Simulation summary

| crystal | symmetry | system | measured | theory | c44 [GPa] | Voigt-Reuss-Hill Poisson ratio ν_VRH | longitudinal sound speed in the polycrystalline material [km s⁻¹] | v_t (polycrystal) [km s⁻¹] | Debye temperature from elastic wave velocities [K] |
|---|---|---|---|---|---|---|---|---|---|
| δ-hafnium(III) nitride | - | - | C44 = 150 GPa (295 K, neutron scattering), Poisson's ratio = 0.25 (cubic), Debye temperature = 291 K (NaCl type, 298 K, diffraction, X-ray Debye-Waller factors) | PBEsol | 125.5 | 0.255 | 6.082 | 3.490 | 513.2 |
| zincblende aluminum monophosphide | F-43m | at 2 GPa | AlP (F-43m) at ambient pressure: Debye temperature = 687 K (300 K) | PBEsol | 60.29 | 0.292 | 8.054 | 4.364 | 534.2 |
| TiMo3 | P4/mmm | - | - | PET-OMat-S (machine-learned potential) | 31.71 | 0.391 | 5.576 | 2.362 | 317.4 |
| MoP | P-6m2 | at 4 GPa | MoP (hexagonal WC-type, P-6m2) at ambient pressure: Debye temperature = 573 K (single crystal, calorimetric, specific heat) | PET-OMAD-S (machine-learned potential) | 174.5 | 0.284 | 7.208 | 3.957 | 547.2 |
| AgCuTi | P3m1 | - | - | EAM (force field) | 31.27 | 0.359 | 4.535 | 2.126 | 282.4 |